Simulation summary

We ran LDA on the (010) surface of Ti2HfCN2 (Imm2) (6.5 Å film) (remark: doubtful: it includes the strain energy of another functional's geometry) and found that its surface energy γ is 1.90 J/m².
When GeBiTe2 (P2/m) is calculated with PET-MAD-S 1.6 (machine-learned potential) (remark: without LO-TO splitting), the highest optical phonon frequency at Γ is 112 cm⁻¹.
When a (0001)-oriented GaP surface (R-3m) (slab thickness = 6.4 Å) is calculated with LDA, the electron affinity is 3.70 eV. In the lab, GaP (cubic, F-43m) shows an electron affinity of 4 eV.
When the (110) surface of diamond cubic Si (Fd-3m) (7.7 Å film, hydrogen-capped) is calculated with rev-vdW-DF2, the valence band maximum below the vacuum level is 4.94 eV.
When Hf3Ti3N4O6 (Amm2) is calculated with LDA, the formation energy is -2.81 eV/atom.
We ran r2SCAN on the (11-20) surface of TaNbC (P3m1) (4.7 Å film) and found that its mean NN distance is 2.099 Å, its z_max − z_min of the slab's atomic positions is 2.973 Å and its shortest interatomic distance d_min is 2.065 Å.
When BP (P63/mmc) is calculated with LDA, the volume is 15.5 Å³ per atom. In the lab, BP (F-43m) shows a volume of 11.68 Å³/atom (diffraction).
When TaNbP2 (Imm2) is calculated with PBE, the bulk modulus B0 is 197 GPa.
When Bi substituting for Hg in Ba2CuHgS4 (P4/mmm) (1 in 4) is calculated with PBE+D3(BJ) (remark: doubtful), the DOS within ~0.4 eV of EF is 0.209 states/eV per atom.
When the neutral Al vacancy (VAl) (site 3 of 3) in InAl2P3 (Pmm2) (24-atom supercell) is calculated with r2SCAN, the average outward displacement of the defect's nearest neighbors is -0.307 Å and the maximum host-atom displacement is 0.619 Å.
We ran PBE+D3(BJ) on In-site Pb (PbIn) in InGaSe2 (P-3m1) (1 out of 8) and found that its unit cell dimension a is 3.917 Å, its c is 16.48 Å, its average of the 4 shortest interatomic distances from the doping site is 2.788 Å and its relative change in volume per atom is 1.101 %.
We ran SevenNet-l3i5 (machine-learned potential) on SnSi2Ge3 (P3m1) and found that its formation energy is 0.05 eV/atom.
When SnZnSe2 (R3m) is calculated with r2SCAN+D3(BJ), the wavenumber of the lowest-lying optical phonon at the Brillouin zone centre (negative if imaginary) is 38.22 cm⁻¹.
We ran LDA on B2 CsCl and found that its volume is 31.1 Å³ per atom. Experiment gives it a volume of 35.04 Å³/atom (diffraction).
We ran PBE on a neutral H interstitial in trigonal Te (P3121) (27-atom cell) and found that its maximum host-atom displacement is 0.477 Å.
When a (100)-oriented AlTaO4 surface (C2/m) (slab thickness = 5.8 Å) is calculated with r2SCAN, the surface energy γ is 0.78 J/m².
We ran PBEsol on the (110) surface of B2 IrAl (Pm-3m) (8.5 Å film) and found that its WF is 5.16 eV.
When a (110)-oriented cubic CsI surface (slab thickness = 16.5 Å) is calculated with revPBE+D3 (remark: doubtful: it includes the strain energy of another functional's geometry), the surface energy γ is 0.25 J/m².
When Sn2S3Te (R-3m) is calculated with PBEsol, the formation energy is -0.32 eV/atom.
When SnSSe (P3m1) is calculated with LDA, the conduction-band effective mass is 0.28 m₀.
We ran PET-OMAD-S+D3(BJ) (machine-learned potential) on Sc2InY3Al6N12 (P31m) and found that its volume is 13.0 Å³ per atom.
We ran PBE on a (001)-oriented ScBN2 surface (C2/m) (slab thickness = 4.9 Å) and found that its surface energy γ is 0.37 J/m².
We ran r2SCAN on SrPdPt (Imma) and found that its formation energy is -0.82 eV/atom.
When SnSiGe2 (R3m) is calculated with PBEsol, the unit cell dimension a is 4.116 Å, the c is 20.25 Å, the ρ_calc is 4.896 g/cm³, the mean NN distance is 2.459 Å and the smallest separation between two non-hydrogen atoms is 2.388 Å.
When VZr2NbO8 (I-4) is calculated with LAK, the maximum local spin moment is 1.832 μ_B.
When a (11-20)-oriented Ga2InAsSb2 surface (P3m1) (slab thickness = 4.3 Å) is calculated with revPBE+D3 (remark: doubtful: it includes the strain energy of another functional's geometry), the surface energy γ is 0.52 J/m².
We ran PBE on a (001)-oriented Sr2CuO3 surface (Immm) (slab thickness = 12.7 Å) and found that its WF is 2.19 eV.
We ran MS2 on a neutral Co-on-Fe antisite in VFeCoSi (F-43m) (32-atom cell, from the pure elements) (remark: doubtful: it includes the strain energy of another functional's geometry) and found that its formation energy is -0.26 eV.
When the (001) surface of rock-salt ZrN (Fm-3m) (13.7 Å film) is calculated with PBE, the DOS within ~0.2 eV of EF is 0.299 states/eV per atom.
We ran PBE on a neutral Sc-on-Si antisite in Sc4Ir7Si6 (Im-3m) (34-atom cell, from the pure elements) and found that its formation energy is 1.23 eV.
We ran AM05 on a neutral Zr vacancy in D019 ZrNi3 (P63/mmc) (24-atom cell, Ni-rich) (remark: doubtful: it includes the strain energy of another functional's geometry) and found that its formation energy is 3.45 eV.
We ran r2SCAN on the neutral Sn vacancy (VSn) (site 1 of 2) in Sn2Ge3Si3 (Pm) (32-atom simulation cell, with respect to the elemental phases) (remark: doubtful) and found that its formation energy is 2.29 eV.